Simulation summary

We ran PET-MAD-S 1.6 (machine-learned potential) on CuAl (P$\bar{6}$m2) (+2% uniaxial deformation along [1$\bar{1}$00], cell otherwise fixed) (remark: without LO-TO splitting) and found that its top zone-centre optical mode is 305 cm-1.

When B$_3$Al$_3$P$_5$As (Pmm2) is calculated with MACE-MPA-0 (machine-learned potential), the Θ$_D$ (elastic) is 489.2 K.

We ran DFT-PBEsol on MgZnTe2 (P3m1) and found that its unit cell dimension a is 4.400 Å, its lattice parameter c is 7.302 Å, its mass per unit volume is 4.677 g/cm^3, its mean nearest-neighbour distance is 2.672 Å, its shortest center-to-vertex distance in the Te coordination polyhedron is 2.635 Å and its largest Te–ligand distance in the first coordination shell is 2.798 Å.

When GeSi3 (Cm) is calculated with DFT-PBEsol, the average volume per atom is 20.8 A^3/atom.

When NbTiBa$_2$O$_6$ (P4/mmm) is calculated with SevenNet-0 (machine-learned potential), the bulk modulus B is 157 GPa.

We ran DFT-r2SCAN on BiGaFe$_3$ (R$\bar{3}$m) (remark: doubtful: it includes the strain energy of another functional's geometry) and found that its enthalpy of formation is 0.16 eV per atom.

We ran DFT-PBEsol on Al$_2$B$_2$N$_3$P (Cm) and found that its N(E) within ~0.2 eV of E$_F$ is 0.132 states/eV per atom.

When GaAuLi$_2$ (F$\bar{4}$3m) (at p = 15 GPa) is calculated with DFT (LDA), the average volume per atom is 12.2 A^3/atom. Experiment gives GaAuLi2 (F-43m) at ambient pressure a volume of 14.81 Å³/atom (diffraction).

We ran DFT-PBE on zircon-type ZrSiO$_4$ and found that its frequency of the lowest Γ-point optical mode (negative values denote imaginary frequencies) is 137.6 cm-1, its average high-frequency dielectric constant is 4.161, its direction-averaged n(0) is 2.040 and its birefringence Δn (n$_e$ − n$_o$) is 0.059. Experiment gives it an electronic permittivity of 3.84 (zircon, above 10^12 Hz), a refractive index of 1.95 (zircon, average) and a size of the birefringence of 0.059 (zircon, at 589 nm, high type).

When rock-salt InN is calculated with r2SCAN+rVV10, the calculated electronic band gap is 0.45 eV. Measurements on InN (P63mc) find a band gap of 0.7 eV (photoluminescence).

When HfTiCN (R3m) (under uniaxial strain of +1.5% in the [0001] direction) is calculated with AM05, the N(E) within ~0.2 eV of E$_F$ is 0.303 states/eV per atom and the average v$_F$ is 6.631 10⁵ m/s.

We ran HSEsol on CsLiCrO4 (F-43m) (-1.5% biaxial strain in the (111) plane) and found that its calculated smallest direct gap is 4.189 eV.

When SiO2 (Cmcm) (-0.5% biaxial strain in the (100) plane) is calculated with HSE06@PBE, the calculated electronic band gap is 7.26 eV. When unstrained SiO2 (phase not stated) is measured, the band gap is 9.0 eV (300 K).

We ran LDA (VWN) on InAuCs$_2$I$_6$ (P4/mmm) and found that its calculated electronic band gap is 0.00 eV.

When Ti4CN3 (R-3m) (+3% biaxial strain in the (0001) plane) is calculated with GFN1-xTB (tight binding), the average volume per atom is 9.7 A^3/atom.

When cubic perovskite TaKO$_3$ ((001) biaxial strain, ε = -1.6%) is calculated with DFT-PBE, the strain energy E$_s$ is 9.926 meV/atom and the mean in-plane stress (negative in compression) is -8.136 GPa.

When ordered LiTa$_{0.5}$Nb$_{0.5}$O$_3$ (R$\bar{3}$) ((0001) biaxial strain, ε = +0.8%) is calculated with DFT-PBE, the effective mass of electrons is 0.61 m_0.

We ran DFT-PBE on TiAl$_4$C$_4$ (P$\bar{3}$m1) and found that its average volume per atom is 11.3 A^3/atom.

We ran PBE+U on FeCuNaF$_6$ (P321) and found that its unit cell dimension a is 9.074 Å and its lattice parameter c is 4.937 Å.

We ran HSE06@PBE on a sheet of Sn2Ge2Se5S3 (-1.2% biaxial strain in its plane) (remark: doubtful: the step to a band edge, which was taken from another method's bands, may not hold here) and found that its ionisation energy is 6.31 eV.

When Pd3Ni4 (R-3m) (spins ferromagnetic) is calculated with DFT-PBEsol, the magnetic moment per atom is 0.51 μ_B/atom.

We ran MACE-MPA-0 (machine-learned potential) on NiMnFe$_2$ (P4/mmm) and found that its elastic stiffness coefficient c$_{44}$ is 130.6 GPa, its ν$_H$ is 0.252, its isotropic aggregate V$_P$ is 5.803 km s⁻¹, its polycrystalline shear wave velocity is 3.340 km s⁻¹ and its Θ$_D$ (elastic) is 494.2 K.

When B1 LiH ((001) biaxial strain, ε = -1%) is calculated with PET-OMAD-S (machine-learned potential), the strain energy E$_s$ is 0.451 meV/atom and the mean in-plane stress (negative in compression) is -0.924 GPa.

When ordered Al$_{0.75}$In$_{0.25}$As (P$\bar{4}$3m) is calculated with DFT-r2SCAN, the frequency of the lowest Γ-point optical mode (negative values denote imaginary frequencies) is 75.97 cm-1.

When zinc-blende AlP (F-43m) is calculated with GFN1-xTB (tight binding), the average volume per atom is 21.5 A^3/atom.

When Au6CSi2 (P-62m) (at 8 GPa) is calculated with PET-OMat-S (machine-learned potential), the average volume per atom is 15.7 A^3/atom.

When GaSb ((110) biaxial strain, ε = -0.75%) is calculated with DFT-PBEsol (remark: without LO-TO splitting), the top zone-centre optical mode is 219 cm-1. Experimentally, unstrained GaSb (zinc blende, F-43m) has a highest zone-centre phonon of 225.6 cm⁻¹ (Raman scattering).

We ran DFT (LDA) on ordered Hg$_{0.125}$Mg$_{0.875}$S$_{0.75}$Se$_{0.25}$ (Cm) and found that its average volume per atom is 23.5 A^3/atom.

We ran GFN1-xTB (tight binding) on SnSi$_5$Ge$_5$C (Pm) (under uniaxial strain of -1% in the [100] direction) and found that its average volume per atom is 21.1 A^3/atom.

We ran PET-MAD-S 1.6 (machine-learned potential) on PbLiKN$_2$ (P$\bar{4}$m2) and found that its frequency of the lowest Γ-point optical mode (negative values denote imaginary frequencies) is 80.52 cm-1.

When IrPdGe2 (Pmc21) is calculated with PET-OMAD-S (machine-learned potential), the frequency of the lowest Γ-point optical mode (negative values denote imaginary frequencies) is 77.48 cm-1.

When double perovskite NbYBa$_2$O$_6$ is calculated with DFT-r2SCAN, the Voigt–Reuss–Hill shear modulus is 85.04 GPa, the VRH-averaged elastic modulus E is 214.1 GPa, the elastic stiffness coefficient c$_{11}$ is 293.5 GPa, the elastic stiffness coefficient c$_{12}$ is 75.12 GPa and the elastic stiffness coefficient c$_{44}$ is 71.90 GPa. When it is measured, the Young's modulus is 217 GPa (nanoindentation).